[HSE06+D3] GeHF3 in P63, external pressure of 8 GPa: mean atomic volume = 10.5 Å³/atom
[HSE06] CsCl-type BaS: lattice parameter along the a axis = 3.820 angstrom, theoretical density = 5.045 g/cm^3, average nearest-neighbor distance ⟨dNN⟩ = 3.308 angstrom, d_min(S–first shell) = 3.308 angstrom, longest S bond length in the first coordination shell = 3.308 angstrom [observed: BaS (Fm-3m): density = 4.25 g/cm³ (given as specific gravity)]
[PBEsol] Ta2Co in I4/mcm, +1.5% [110] uniaxial strain: mean atomic volume = 15.1 Å³/atom [observed: unstrained Ta2Co (I4/mcm): volume = 15.49 Å³/atom (diffraction)]
[WC] C13H6S12 in P-1: conduction-band effective mass = 3.07 m_e
[r²SCAN+D3(BJ)] Hf2Zr2NbS10 in P3m1, under biaxial strain of +1% in the (0001) plane: density of electronic states g(E) within roughly 0.4 eV on either side of the Fermi level = 0.193 states/eV per atom, energy difference ΔE with respect to the unstrained lattice = 2.231 meV atom⁻¹, mean in-plane stress (negative in compression) = 1.714 GPa
[HSE06+D3(BJ)] C4H7BrINS2 in Cc, external pressure of 12 GPa: computed Eg = 3.21 eV
[HSE06] Ca2Sn4Se3S3 in P2/m: E_f = -0.95 eV per atom
[r²SCAN+rVV10] ZrTi2Pt2NiGe3 in Cm: computed Eg = 0.81 eV
[LAK] Ba2SrInO in P4/mmm: E_f = -1.41 eV per atom
[LDA] ZnAl4Sb4S in R3m: conduction-band effective mass = 0.13 m_e
[r²SCAN] ZrZn2 in Fd-3m, fixed ZrCo2 cell: average nearest-neighbor distance ⟨dNN⟩ = 2.557 angstrom, Zn-site bond length averaged over the 6 nearest neighbours = 2.418 angstrom
[r²SCAN+SOC] ReWTe4 in P-3m1: net magnetic moment μ = 0.16 μ_B/atom
[r²SCAN] SrCuSBr in P4/nmm: conduction-band effective mass = 0.36 m_e
[r²SCAN] Sr2MgSe3 in P-3m1: single-crystal elastic constant C13 = 32.61 GPa, single-crystal elastic constant C33 = 90.39 GPa, single-crystal elastic constant C44 = 34.83 GPa, polycrystalline Poisson's ratio ν (Hill average) = 0.263, isotropic aggregate VP = 4.465 km/s, isotropic aggregate VS = 2.533 km/s
[HSE06] Z phase (NbCrN), under biaxial strain of +1.6% in the (100) plane, other dimensions fixed: computed Eg = 0.00 eV
[HSE06] NbV2S5Se in P3m1: density of electronic states g(E) within roughly 0.2 eV on either side of the Fermi level = 0.208 states/eV per atom, spin polarization near the Fermi level = 37.65 %, largest local spin magnetic moment μ_spin = 1.212 μB
[LDA] V3Pd2Pt in P4/mmm, +2.4% uniaxial strain along [110], other dimensions held: density of electronic states g(E) within roughly 0.2 eV on either side of the Fermi level = 0.937 states/eV per atom
[PBEsol] SnGeSc4Se8 in R3m: theoretical density = 4.603 g/cm^3, average nearest-neighbor distance ⟨dNN⟩ = 2.610 angstrom, lattice parameter along the a axis = 7.804 angstrom, unit-cell parameter c = 20.58 angstrom, first-shell ⟨d⟩ at the Sc site = 2.675 angstrom
[r²SCAN+rVV10] PbSi2C2 in R3m: theoretical density = 6.306 g/cm^3, average nearest-neighbor distance ⟨dNN⟩ = 1.970 angstrom, lattice parameter along the a axis = 3.208 angstrom, unit-cell parameter c = 50.94 angstrom, first-shell ⟨d⟩ at the Pb site = 2.259 angstrom
[PBEsol] Pu2Fe in P-62m (remark: doubtful): density of electronic states g(E) within roughly 0.2 eV on either side of the Fermi level = 3.363 states/eV per atom, spin polarization near the Fermi level = 71.59 %, largest local spin magnetic moment μ_spin = 4.801 μB
[optB88-vdW] Sc4BiS3 in Pmmm (remark: doubtful: it includes the strain energy of another functional's geometry): E_f = -1.73 eV per atom
[LDA] CdCu2O3 in Pmmn: density of electronic states g(E) within roughly 0.4 eV on either side of the Fermi level = 0.293 states/eV per atom
[r²SCAN] MgZn4SSe4 in R3m: lattice parameter along the a axis = 4.000 angstrom, unit-cell parameter c = 49.19 angstrom, theoretical density = 4.633 g/cm^3, average nearest-neighbor distance ⟨dNN⟩ = 2.428 angstrom
[PBEsol] MgZn2HgS4 in I-4: conduction-band effective mass = 0.16 m_e